Simulation summary

Sc2Ti2O7 (#8) by r2SCAN → heat of formation -3.53 eV/atom
Ni3TeO6 (#206) by r2SCAN → heat of formation -1.14 eV/atom; vs experiment: Ni3TeO6 (R3): formation enthalpy -1265 kJ/mol (powder, 298 K, transpiration vapour pressure)
ScHf2N3 (#186) by r2SCAN → heat of formation -2.04 eV/atom
K4Bi2O (#139) by vdW-DF3-opt2 → heat of formation -0.67 eV/atom
RbTiO(NO3)3 (#4) by r²SCAN+rVV10 → heat of formation -1.16 eV/atom
Sb4Si3O12 (C2) by r2SCAN → heat of formation -2.10 eV/atom
TaVO4 (#88) by r²SCAN+U → heat of formation -2.95 eV/atom
Cu2O (#181) by r2SCAN → heat of formation -0.23 eV/atom; vs experiment: Cu2O (cubic, Pn-3m): formation enthalpy -168.6 kJ/mol